DFT results

Q: What does revPBE give for C2NbTa (P4/mmm)?
A: The volume per atom is 11.3 Å³/atom.

Task: estimate the DFT-PBEsol result for Heusler Co2MnSi (at p = 7.5 GPa).
Answer: volume per atom 10.4 Å³/atom
When Co2MnSi (Fm-3m) at ambient pressure is measured, the volume is 11.09 Å³/atom (diffraction).

Task: estimate the DFT-HSE06 result for a two-dimensional crystal of Ge2S5SbSc (+1% in-plane biaxial strain) (remark: doubtful).
Answer: electron affinity χ 5.52 eV

Q: What does DFT-PBEsol give for MoN3TaW (R3)?
A: The volume per atom is 10.2 Å³/atom.

Task: estimate the DFT-PBE result for HfNb4C2N3 (R3m) (at 16 GPa).
Answer: DOS within ~0.2 eV of EF 0.308 states/eV per atom

Q: What does DFT-PBEsol give for MoRuSi (F-43m)?
A: The lowest zone-center optical phonon frequency (negative if imaginary) is 230.9 1/cm.

Q: What does LAK give for O6PbSnTi2 (P4mm)?
A: The calculated direct gap Eg,dir is 2.362 eV.

Task: estimate the DFT-HSE06 result for BiGe2Sb3Te8 (Pm).
Answer: calculated band gap 0.00 eV

Q: What does PET-MAD-S 1.6 (machine-learned potential) give for Bi6In5Tl (P-4m2)?
A: The elastic stiffness c44 is 17.20 GPa.

Q: What does DFT-PBEsol give for GeSi3W2 (Pm)?
A: The DOS within ~0.4 eV of EF is 0.159 states/eV per atom.

Q: What does DFT-PBEsol give for silver niobate (AgNbO3) (Cmcm) (under uniaxial strain of -0.5% in the [001] direction)?
A: The ΔE vs. the undeformed cell is 0.341 meV atom⁻¹ and the uniaxial normal stress (compression negative) is -1.515 GPa.

Task: estimate the MS2 result for NiAs-type VS (P63/mmc).
Answer: DOS within ~0.2 eV of EF 0.803 states/eV per atom and mean carrier speed at the Fermi energy 3.425 10⁵ m/s

Q: What does PW91 give for GeO4Ti (Cmmm) (+2% biaxial strain parallel to (100))?
A: The ΔE vs. the undeformed cell is 12.77 meV atom⁻¹ and the mean in-plane stress (negative in compression) is 10.05 GPa.

Q: What does DFT-PBEsol give for B2F8LiNa (Amm2) (+0.5% biaxial strain parallel to (010))?
A: The lattice parameter a is 6.622 Å, the lattice parameter b is 6.505 Å, the c-axis lattice parameter is 6.369 Å, the ρ_calc is 2.464 g/cm^3, the mean nearest-neighbour (NN) spacing is 1.534 Å and the minimum first-shell distance around B is 1.401 Å.

Task: estimate the r2SCAN+rVV10 result for Co4HfSi4Zr (P4/mmm) (under uniaxial strain of +2.4% in the [110] direction).
Answer: calculated band gap 0.00 eV

Q: What does PET-OMat-S (machine-learned potential) give for TaHfC2 (P4/mmm) (on the lattice of TaNbC2)?
A: The lowest zone-center optical phonon frequency (negative if imaginary) is 168.8 1/cm.